## γ-Nb₄N₃, +1.5% uniaxial strain along [110]
PET-OMat-S (machine-learned potential) results
volume per atom: 12 Å³ per atom

## Ag₂Pd₂SbAs (P4mm, No. 99), on the lattice of Rh2Pd2SbAs
DFT (r2SCAN) results
DOS near EF (about ±0.2 eV): 0.365 states/eV per atom

## Pt₃RuNi₄ (Pmm2, No. 25)
DFT (PBEsol) results
B0: 260 GPa

## C₁₈F₁₂ (C2/c, No. 15)
GW (G₀W₀@r2SCAN) results
calculated lowest direct bandgap: 4.570 eV

## ScFe2Ga4 (I4/mmm), at 8 GPa
SCAN+rVV10 results
magnetic moment: 0.6 μ_B/atom

## K3MgZn2Sb3O12 (C2)
DFT (PBEsol) results
volume per atom: 19 Å³ per atom

## MnO (R3̄m, No. 166), -3.6% biaxial strain in the (0001) plane
DFT (PBEsol) results
maximum zone-centre vibrational frequency of the computational cell: 443.7 1/cm
highest spin moment of any atom: 3.949 Bohr magnetons
E_strained − E_unstrained: 23.74 meV per atom
experiment: unstrained MnO (R-3m): ordered moment = 4.61 μB (for Mn, 2 K, neutron powder diffraction)

## RhLiZnGa (Pm, No. 6), +0.75% uniaxial strain along [001]
DFT (PBEsol) results
DOS near EF (about ±0.2 eV): 0.284 states/eV per atom
E_strained − E_unstrained: 0.262 meV per atom
longitudinal stress in uniaxial tension (+) or compression (−): 1.045 GPa

## BaRh₃Pb₂ (P6/mmm, No. 191), on the lattice of BaRh3Sn2
AM05 results
DOS near EF (about ±0.2 eV): 0.356 states/eV per atom

## SnSi8C (R3m)
DFT (LDA) results
formation energy per atom: 0.3 eV/atom

## GaAlN₂ (Pmm2, No. 25)
hybrid DFT (HSE06) results
calculated electronic band gap: 4.1 eV

## Pt₂NiCu₉ (Cmmm, No. 65), +4.5% biaxial strain in the (001) plane, other dimensions held
DFT (PBEsol) results
DOS near EF (about ±0.4 eV): 0.659 states/eV per atom
E_strained − E_unstrained: 53.21 meV per atom
mean in-plane stress σ∥ (positive = tensile): 14.17 GPa

## Y₂TeS (R3̄m, No. 166)
LDA (VWN) results
DOS near EF (about ±0.2 eV): 0.369 states/eV per atom
Fermi-surface average of vF: 3.812 10⁵ m/s

## GeSn₆C (Amm2, No. 38)
SCAN results
remark: doubtful: it includes the strain energy of another functional's geometry
formation energy per atom: 0.5 eV/atom

## stannite Cu2ZnGeS4 (I-42m), +4.5% shear strain between [001] and [100]
hybrid DFT (HSE06) results
calculated electronic band gap: 1.7 eV
experiment: unstrained Cu2ZnGeS4 (stannite, I-42m): band gap = 2.25 eV (300 K, direct)

## N₃Cl (Cmc2₁, No. 36), at 2 GPa
DD-r2SCANH results
calculated electronic band gap: 5.3 eV

## CaCo₅ (P6/mmm, No. 191), +2.4% shear strain between [11-20] and [1-100]
DFT (r2SCAN) results
calculated electronic band gap: 0.0 eV

## NaSbTe₂ (P1, No. 1), P1 order with 58% unlike pairs
PET-OMat-S (machine-learned potential) results
volume per atom: 33 Å³ per atom

## Mg₃VRh₄ (R3̄m, No. 166)
RPA@r2SCAN results
formation energy per atom: -0.5 eV/atom

## MoTi₅ZrN₇ (R3m, No. 160)
PBEsol+DMFT results
largest persistent d-electron local moment in the paramagnet: 0.163 Bohr magnetons
maximum equal-time d-shell moment: 1.674 Bohr magnetons
quasiparticle mass renormalization: 1.162

## Rb₄HfO₄ (I4̄2m, No. 121)
DFT (r2SCAN) results
calculated electronic band gap: 2.7 eV

## PdHgIn4 (P4/mmm), on the lattice of PdZnIn4
vdW-DF3-opt2 results
DOS near EF (about ±0.2 eV): 0.347 states/eV per atom

## Y3MoSe6 (R-3)
DFT (PBEsol) results
volume per atom: 24 Å³ per atom

## Ti₂Cr₂C₃ (R3̄m, No. 166), on the lattice of Ti2Mo2C3
PBEsol+DMFT results
calculated electronic band gap: 0.0 eV

## In₂Ga₂N₃As (Pm, No. 6)
DFT (PBEsol) results
DOS near EF (about ±0.2 eV): 0.110 states/eV per atom

## Cs₃RhF₆ (C2/m, No. 12), -2% uniaxial strain along [010]
B3PW91 results
calculated electronic band gap: 4.8 eV

## EuI₂ (Pnma, No. 62)
PBEsol+SOC results
highest spin moment of any atom: 6.655 Bohr magnetons
maximum absolute local orbital moment: 0.037 Bohr magnetons

## ZnV₂O₄ (R3m, No. 160), spins alternating (11-20) planes
hybrid DFT (HSE06) results
highest spin moment of any atom: 1.741 Bohr magnetons
experiment: ZnV2O4 (Fd-3m): ordered moment = 0.8 μB (for V)

## Ti2Ru (P-3m1)
r2SCAN+rVV10 results
formation energy per atom: -0.5 eV/atom

## LuMn₆Se₈ (Fm3̄m, No. 225), +2% uniaxial strain along [111]
DFT (PBEsol) results
remark: not the ground state
magnetic moment: 1.7 μ_B/atom

## HfMnIrSn (F4̄3m, No. 216)
hybrid DFT (HSE06) results
calculated lowest direct bandgap: 1.839 eV
harmonic average of the effective mass of holes over crystal directions: 0.292 m_e

## Pd₈AgGe₂ (C2/m, No. 12)
MACE-MPA-0 (machine-learned potential) results
G_Hill: 38.78 GPa
aggregate Young's modulus Y (VRH): 105.9 GPa
νH: 0.365
longitudinal sound speed in the polycrystalline material: 4.143 km s⁻¹
S-wave velocity of the polycrystalline material: 1.911 km s⁻¹
θD from elastic constants: 256.0 K